DFT results

Compound; Space group; Case; expt.; Theory; Remark; Magnetization M [μB per atom]
TiCo2Sn; P4/mmm, no. 123; +1% biaxial strain in the (001) plane, other dimensions held; unstrained TiCo2Sn (Fm-3m): saturation moment per atom 0.49 μB; HSE06; doubtful; 0.51